First-principles data

K2NiF4-type Ca2SiO4 (I4/mmm), +2.4% uniaxial strain along [110], other dimensions held | GGA-PBEsol | energy relative to the unstrained cell: 5.830 meV/atom | uniaxial stress, positive in tension: 7.172 GPa
trigonal CdCl2 (P-3m1, #164) | r2SCAN+D3(BJ) (remark: doubtful: two programs disagree under rev-vdW-DF2) | lattice thermal conductivity along the c axis at 300 K: 0.881 W/(m K)
tetragonal AlAgS2 (P-4m2, #115) | SG4 | calculated band gap: 1.5 eV; vs experiment: AlAgS2 (chalcopyrite, I-42d): band gap 3.13 eV
cubic perovskite SrSiO3, at 5 gigapascals | AFQMC | bulk modulus: 257 GPa; vs experiment: SrSiO3 (Pm-3m) at ambient pressure: bulk modulus 211 GPa (diamond-anvil cell P-V data)
hexagonal NaKTe (P-62m, #189) | SevenNet-l3i5 (machine-learned potential) | elastic constant C44: 10.87 GPa | Poisson's ratio (Hill average): 0.277 | longitudinal speed of sound in a polycrystal: 3.291 km/s | transverse speed of sound in a polycrystal: 1.829 km/s | elastic Debye temperature: 185.7 K
tetragonal In2Pb2O5 (P4/mmm, #123) | HSE | lowest optical phonon at the zone centre (negative if imaginary): -164.2 cm⁻¹
cubic ZnPtSi (F-43m, #216) | SG4 | density of states within about 0.2 eV of the Fermi level: 0.383 states/eV per atom | mean Fermi velocity: 10.21 10⁵ m/s | shear modulus (Hill average): 12.33 GPa | Young's modulus (Hill average): 36.05 GPa | elastic constant C11: 168.9 GPa | elastic constant C12: 150.6 GPa
tetragonal AuCuBa2O4 (P4/mmm, #123), -2% equibiaxial strain in (100) | GGA-PBEsol | lowest optical phonon at the zone centre (negative if imaginary): 64.60 cm⁻¹
monoclinic SnTi2Ca2SiO10 (C2, #5) | rigid-ion Morse (force field) | highest zone-centre vibration of the computed cell: 941.6 cm⁻¹
triclinic CdMg5S2Se2Te2 (P1, #1) | r²SCAN (remark: without LO-TO splitting) | highest zone-center phonon frequency: 336 cm-1
Ti3Ru (Immm), +1% biaxial strain in the (001) plane | GGA-PBEsol | density of states within about 0.2 eV of the Fermi level: 1.104 states/eV per atom | mean Fermi velocity: 2.710 10⁵ m/s | energy relative to the unstrained cell: 2.687 meV/atom | mean in-plane stress, positive in tension: 2.790 GPa
trigonal MoV2TiN4 (P3m1, #156) | HSE | calculated band gap: 0.0 eV
hexagonal SiSn (P63mc, #186) | r²SCAN (remark: without LO-TO splitting) | highest zone-center phonon frequency: 353 cm-1
cubic Al2PtNi (Fm-3m, #225) | HSE12s (remark: without LO-TO splitting) | highest zone-center phonon frequency: 320 cm-1
monoclinic CsHS3 (P21, #4) | GGA-PBEsol | mean electron effective mass: 0.98 m_e
YSc2AlN4 (R-3m), +0.8% biaxial strain in the (10-10) plane | r2SCAN+D3(BJ)-ATM | calculated smallest direct gap: 1.629 eV
triclinic K3Rb2CsTeS2Se3 (P1, #1) | HISS | longitudinal speed of sound in a polycrystal: 2.855 km/s | transverse speed of sound in a polycrystal: 1.564 km/s | elastic Debye temperature: 154.1 K
Ge4O2SBr2 (C2/m) | r²SCAN | mean distance from the Ge site to its first shell of neighbours: 2.148 Å
monoclinic Zn2HgCdS4 (Cm, #8), +1.5% strain along [010], no Poisson relaxation | GGA-PBEsol (remark: doubtful) | mean electronic relative permittivity: 7.056 | long-wavelength refractive index (mean over directions): 2.656
cubic GaAu2Mn (Fm-3m, #225) | HSE | lowest optical phonon at the zone centre (negative if imaginary): 73.88 cm⁻¹
Ga2Al2PN3 (P3m1) | PET-MAD-S 1.6 (machine-learned potential) | lowest optical phonon at the zone centre (negative if imaginary): 101.2 cm⁻¹
Mg6In2N (P4/mmm) | GGA-PBEsol (remark: without LO-TO splitting) | highest zone-center phonon frequency: 474 cm-1
rhombohedral GaIn6N2As5 (R3m, #160) | r²SCAN | density of states within about 0.4 eV of the Fermi level: 0.110 states/eV per atom
tetragonal CaSrO2 (P4/mmm, #123), cell parameters taken from CaCdO2 | HSE | lowest optical phonon at the zone centre (negative if imaginary): 146.1 cm⁻¹
Nb3PtN (Pmmm) | optB86b-vdW (remark: doubtful: it includes the strain energy of another functional's geometry) | formation energy: -0.7 eV/atom
monoclinic V2SnO6 (C2/c, #15) | HSE | formation energy: -2.1 eV/atom
rhombohedral Ca2BN2H (R-3m, #166) | PET-MAD-S 1.6 (machine-learned potential) | lowest optical phonon at the zone centre (negative if imaginary): 71.54 cm⁻¹
rhombohedral V2CGe (R3m, #160) | SG4 | resistivity times mean free path, ρλ (in the basal plane): 9.697 10⁻¹⁶ Ω m² | resistivity times mean free path, ρλ (along c): 13.86 10⁻¹⁶ Ω m² | energy relative to the P63/mmc structure: 25.84 meV/atom
rhombohedral Hg3CdSTe3 (R3m, #160) | PET-MAD-S 1.6 (machine-learned potential) | elastic constant C44: 10.54 GPa | Poisson's ratio (Hill average): 0.361 | longitudinal speed of sound in a polycrystal: 2.877 km/s | transverse speed of sound in a polycrystal: 1.342 km/s | elastic Debye temperature: 140.3 K
orthorhombic AlIn3N3Sb (Pmm2, #25) | HSE | bulk modulus: 107 GPa
tetragonal CuLi4Si (P4/mmm, #123) | HISS | density of states within about 0.2 eV of the Fermi level: 0.214 states/eV per atom
cubic InZn2Sr (F-43m, #216), cell parameters taken from SrMg2In | HISS (remark: doubtful) | mean Fermi velocity: 8.998 10⁵ m/s